With PBEsol, we obtain for ordered TaGe<sub>0.25</sub>Sn<sub>0.75</sub> (Cmmm) a density of states N(E) averaged over approximately E<sub>F</sub> ± 0.2 eV of 0.629 states/eV per atom, a G<sub>H</sub> of 40.49 GPa, a Hill-averaged Young's modulus of 111.5 GPa, a ν<sub>VRH</sub> of 0.377, a v<sub>L</sub> (polycrystal) of 4.001 km/s and an aggregate shear-wave velocity V<sub>S</sub> of 1.777 km/s.

With PBEsol+SOC, we obtain for AlCo<sub>2</sub>Fe (Fm-3m) (ε<sub>biax</sub> = -3% in the (001) plane) a density of states N(E) averaged over approximately E<sub>F</sub> ± 0.2 eV of 0.389 states/eV per atom, a highest spin magnetic moment among all atomic sites of 2.670 Bohr magnetons and a maximum magnitude of the site-projected orbital moment of 0.051 Bohr magnetons. Experiment gives CoFe0.5Al0.5 (Pm-3m) an ordered moment of 2.68 μB (film, 10 nm, for Fe, 300 K, XMCD sum rules).

Calculations on FeSbV (P6<sub>3</sub>/mmc) (-3% uniaxial strain parallel to [1-100]) with MS-PBEl yield a density of states N(E) averaged over approximately E<sub>F</sub> ± 0.2 eV of 0.634 states/eV per atom.

Calculations on CuMg<sub>4</sub>Zn (I422) with N12 (remark: doubtful) yield a density of states N(E) averaged over approximately E<sub>F</sub> ± 0.2 eV of 0.304 states/eV per atom.

Calculations on GeSiTi<sub>2</sub>Zr<sub>2</sub> (P4mm) with PBEsol yield a density of states N(E) averaged over approximately E<sub>F</sub> ± 0.2 eV of 0.863 states/eV per atom, a G<sub>H</sub> of 70.03 GPa, a Hill-averaged Young's modulus of 180.1 GPa, an elastic stiffness constant C<sub>11</sub> of 189.1 GPa, an elastic stiffness constant C<sub>12</sub> of 131.8 GPa and an elastic stiffness constant C<sub>13</sub> of 83.20 GPa.

With HSE06, we obtain for V4GaSn (P4/mmm) (on the lattice of V4GaGe) a density of states N(E) averaged over approximately E<sub>F</sub> ± 0.2 eV of 0.369 states/eV per atom.

With r2SCAN, we obtain for Ca6PtAg (Amm2) (+2.25% uniaxial strain along [010], other dimensions held) a density of states N(E) averaged over approximately E<sub>F</sub> ± 0.2 eV of 0.691 states/eV per atom, a strain energy of 2.197 meV atom⁻¹ and a uniaxial tensile stress (negative in compression) of 0.999 GPa.

With PBEsol, we obtain for CuIrLa (P-6m2) a density of states N(E) averaged over approximately E<sub>F</sub> ± 0.2 eV of 0.729 states/eV per atom, an average Fermi velocity of 3.146 10⁵ m/s, a G<sub>H</sub> of 23.84 GPa, a Hill-averaged Young's modulus of 66.73 GPa, an elastic stiffness constant C<sub>11</sub> of 173.3 GPa and an elastic stiffness constant C<sub>12</sub> of 144.8 GPa.

Calculations on HfNbMo6 (P4/mmm) with SCAN yield a density of states N(E) averaged over approximately E<sub>F</sub> ± 0.2 eV of 0.579 states/eV per atom.

Calculations on TiZn2 (P-3m1) (on the lattice of ScZn2) with optB86b-vdW yield a density of states N(E) averaged over approximately E<sub>F</sub> ± 0.2 eV of 0.725 states/eV per atom.

With PBEsol, we obtain for Ge<sub>3</sub>PbSi<sub>3</sub>Sn (Pm) (ε<sub>biax</sub> = -2% in the (001) plane) a density of states N(E) averaged over approximately E<sub>F</sub> ± 0.2 eV of 0.108 states/eV per atom, a strain energy of 7.546 meV atom⁻¹ and a mean in-plane stress σ<sub>∥</sub> (positive = tensile) of -2.392 GPa.

With TM, we obtain for AsB<sub>2</sub>NbTa<sub>2</sub> (Amm2) a density of states N(E) averaged over approximately E<sub>F</sub> ± 0.2 eV of 0.754 states/eV per atom.

With r2SCAN+SOC, we obtain for MoZn<sub>3</sub> (Pm-3m) a density of states N(E) averaged over approximately E<sub>F</sub> ± 0.2 eV of 0.214 states/eV per atom.

With r2SCAN+rVV10+SOC, we obtain for Ga<sub>2</sub>SiSnSr<sub>3</sub> (Imm2) ([001]–[100] shear strain: +1.5%) a density of states N(E) averaged over approximately E<sub>F</sub> ± 0.2 eV of 0.277 states/eV per atom, a strain energy of 0.629 meV atom⁻¹ and a shearing stress of 0.469 GPa.

Calculations on AlLu<sub>2</sub>Pt<sub>2</sub> (Immm) (lattice fixed to that of Lu<sub>2</sub>Ni<sub>2</sub>Al) with HISS yield a density of states N(E) averaged over approximately E<sub>F</sub> ± 0.2 eV of 0.372 states/eV per atom.

With r2SCAN-L, we obtain for TiRhCu (I4mm) a density of states N(E) averaged over approximately E<sub>F</sub> ± 0.2 eV of 0.482 states/eV per atom and an average Fermi velocity of 2.822 10⁵ m/s.